Simulation summary

- TaNb5 in Cmmm: HISS (remark: without LO-TO splitting) highest-frequency Γ mode without LO–TO splitting 192 1/cm
- KRb3Sr4BiAs3 in I4mm: DFT-HSE06 E_f -0.85 eV per atom
- orthorhombic Be₂PN₃ in Cmc2₁, No. 36, at 10 GPa: DFT-HSE06 calculated Eg 6.34 eV
- trigonal Hf₂SnPtS₈ (hafnium tin platinum sulfide) in P3m1, No. 156: HLE17 CBM effective mass 0.67 m_e
- monoclinic Sr₄TiSnO₈ (strontium titanium tin oxide) in C2/m, No. 12: SG4 direction-averaged optical dielectric constant 4.386, n_avg (long-wavelength limit, mean over directions) 2.094
- tetragonal Ti-Mo-Au compound Ti₂MoAu in P4/mmm, No. 123: vdW-DF-cx density of states within about 0.2 eV of the Fermi energy 0.852 states/eV per atom, mean carrier speed at the Fermi energy 3.304 10⁵ m/s
- La3C2 in P-3m1: DFT-PBEsol elastic modulus C33 50.52 GPa, elastic modulus C44 4.73 GPa, unscreened plasma energy averaged over polarisation directions 2.457 eV, ħω_p,ab 2.812 eV, c-axis unscreened plasma energy 1.514 eV, direction-averaged ρλ 29.61 10⁻¹⁶ Ω m²
- half-Heusler HfRhBi: DFT-r2SCAN (remark: without LO-TO splitting) highest-frequency Γ mode without LO–TO splitting 185 1/cm
- fluorite-type AuIn₂: DFT-PBEsol intrinsic resistivity at 300 K 7.8 μΩ-cm; vs measured: resistivity 6.3 μΩ cm (273 K)
- 3R-MoS2 in R3m, -1% uniaxial strain along [1-100]: rVV10 mean atomic volume 18.3 Å³ per atom; vs measured: unstrained MoS2 (R3m): volume 17.68 Å³/atom (diffraction)
- cubic Ti-Pd-Cu compound Ti₆PdCu in Pm3̄, No. 200: DFT-PBEsol E_f -0.23 eV per atom
- cubic BaPdTe (barium palladium telluride) in F4̄3m, No. 216: DFT-r2SCAN (remark: without LO-TO splitting) highest-frequency Γ mode without LO–TO splitting 118 1/cm